First-principles data

compound & symmetry & system & method & remark & highest phonon wavenumber at q = 0 (without LO–TO splitting) [cm^-1] & observed \\
\hline
h-BN & P63/mmc & -0.5% uniaxial strain along [11-20] & rev-vdW-DF2 & without LO-TO splitting & 1354 & unstrained BN (hexagonal, AA' stacking, P63/mmc): highest zone-centre phonon 1367 cm⁻¹ (infrared spectroscopy) \\
orthorhombic RbMg₃ZnPAs₂ & #25 & on the lattice of CsMg3ZnPAs2 & DFT-r2SCAN & without LO-TO splitting & 326 & - \\